Computed values

r²SCAN+rVV10 run on ZnCa₂AsN [#11] finished: net magnetic moment = 0.00 μB per atom
r2SCAN run on Co7Al3 [C2/m], (101) surface finished: work function = 4.82 eV
Ziman's formula (on r²SCAN's electron-phonon coupling, with PBEsol's spin-orbit correction) run on Zr₂Hf₅N₂ [#12] finished: rise of the phonon-limited resistivity with temperature at 300 K = 0.365 % per K
HSE06 run on GaCa₃SbO₇ [#107] finished: calculated band gap = 3.72 eV
optB86b-vdW run on SnSe₃ [#11] finished: formation energy = -0.17 eV per atom
Boltzmann equation in PET-MAD, on a structure that the potential relaxed and DFT didn't run on Cu2AlBS4 [I-4], temperature: 300 finished: share of the lattice thermal conductivity that is tunnelling between modes at 300 K by the Boltzmann equation in a learned potential = 3.00 %, share of the heat-carrying phonons' scattering that is by four-phonon collisions at 300 K by the Boltzmann equation in a learned potential = 14.0 %, free path beyond which half of the heat is carried at 300 K by the Boltzmann equation in a learned potential = 171.8 nm, lattice thermal conductivity along a at 300 K by the Boltzmann equation in a learned potential = 5.78 W/(m K), lattice thermal conductivity along b at 300 K by the Boltzmann equation in a learned potential = 5.78 W/(m K), lattice thermal conductivity along c at 300 K by the Boltzmann equation in a learned potential = 6.62 W/(m K)
r²SCAN+rVV10 run on AlNd₃Se₆ [#36], (021) surface plane finished: surface energy = 0.65 J/m²
HSE06 run on La₂Sr₂O₅ [#64] finished: calculated least direct gap = 4.95 eV, calculated band gap with spin-orbit coupling = 4.91 eV, density = 6.20 g/cm³, energy above competing phases = 84 meV/atom
r²SCAN+rVV10 run on Sn₄Pd [#68] finished: shear modulus = 27 GPa, Young's modulus = 72 GPa
r2SCAN run on zinc tellurite [#61] finished: volume = 14.4 Å³ per atom [experiment: volume = 14.46 Å³/atom (diffraction)]
r²SCAN, at 300 K with vibrations run on ErPm₃ [#194] finished: volume at 300 K with vibrations by r2SCAN = 33.76 Å³ per atom
HSE06 run on H-type lanthanum disilicate [#2] finished: calculated band gap = 6.84 eV
r2SCAN run on sodium orthovanadate [#31], (110) surface plane finished: ionization potential = 5.13 eV
r²SCAN+rVV10 run on Zr₇N₈ [#12] finished: density = 6.61 g/cm³, energy above competing phases = 1 meV/atom, cohesive energy = 7.31 eV/atom, states at Fermi level = 0.20 per eV per atom
r²SCAN+rVV10 run on Zn4SeS3 [Pmn21] finished: formation energy = -0.93 eV per atom
HSE06 with independent particles run on WZn₂O₄ [#44], wavelength: 248 finished: absorption coefficient at 248 nm on HSE06's bands = 20.89 per μm, electronic permittivity by independent particles on HSE06's bands = 5.23